{"formula": "orthorhombic Ir3 O8 Rh1", "sg": "Cmmm, orthorhombic", "xc": "DFT (LDA)", "remark": "without LO-TO splitting", "highest zone-center phonon frequency [cm-1]": 792}
{"formula": "orthorhombic Au4 Cu1 In2 Sn1", "sg": "Pmm2, orthorhombic", "xc": "r²SCAN+D3(BJ)", "density of states within about 0.2 eV of the Fermi level [states/eV per atom]": 0.329}
{"formula": "SnGe", "sg": "F-43m", "xc": "rSCAN", "remark": "doubtful: it includes the strain energy of another functional's geometry", "energy relative to the R-3m structure [meV/atom]": -98.47}
{"formula": "monoclinic In1 N4 Sc1 Y2", "sg": "Cm, monoclinic", "case": "uniaxial strain ∥ [100]: -2.25%", "xc": "DFT (LDA)", "mean electron effective mass [m_e]": 0.36}
{"formula": "tetragonal perovskite PbTiO3", "case": "+0.8% (001) biaxial strain", "xc": "HSEsol", "calculated band gap [eV]": 2.8}
{"formula": "rhombohedral Al1 O3 V1", "sg": "R3c, rhombohedral", "case": "spins antiparallel between neighbouring (0001) planes", "xc": "HSEsol", "largest spin moment on one atom [μB]": 1.526}
{"formula": "trigonal Hg6 Ni13 Tl3", "sg": "P-3m1, trigonal", "xc": "DFT-PBE", "net magnetic moment [μB/atom]": 0.0}
{"formula": "schreibersite (Fe3P)", "case": "uniaxial strain ∥ [001]: -1%", "xc": "DFT-PBEsol", "mean transverse strain [%]": 0.345}
{"formula": "delafossite LaCuO2", "xc": "DFT-PBEsol", "volume [Å³/atom]": 18, "experimental value": "volume 18.10 Å³/atom (diffraction)"}
{"formula": "orthorhombic Co1 Se1", "sg": "Cmcm, orthorhombic", "xc": "DFT-PBE", "density of states within about 0.4 eV of the Fermi level [states/eV per atom]": 0.930, "largest spin moment on one atom [μB]": 0.766}
{"formula": "tetragonal O6 Pb1 Ru2 Sn1", "sg": "P4/mmm, tetragonal", "xc": "SevenNet-0 (machine-learned potential)", "remark": "without LO-TO splitting", "highest zone-center phonon frequency [cm-1]": 543}
{"formula": "monoclinic Ge1 Si5 Sn2", "sg": "Cm, monoclinic", "xc": "MACE-MPA-0 (machine-learned potential)", "bulk modulus [GPa]": 65}
{"formula": "orthorhombic Ta1 Ti1", "sg": "Cmmm, orthorhombic", "xc": "PET-MAD-S 1.6 (machine-learned potential)", "remark": "doubtful: it relaxed to a cell whose proportions differ from the given one's by over 8%", "energy relative to the P3m1 structure [meV/atom]": -71.28}
{"formula": "TaRu2", "sg": "Fd-3m", "xc": "SevenNet-0 (machine-learned potential)", "formation energy [eV/atom]": -0.2}
{"formula": "Hf3ZrO8", "sg": "Pmm2", "xc": "DFT (LDA)", "formation energy [eV/atom]": -4.0}
{"formula": "rhombohedral As1 Br1 Mg2", "sg": "R3m, rhombohedral", "xc": "PBE+D3(BJ)", "formation energy [eV/atom]": -0.8}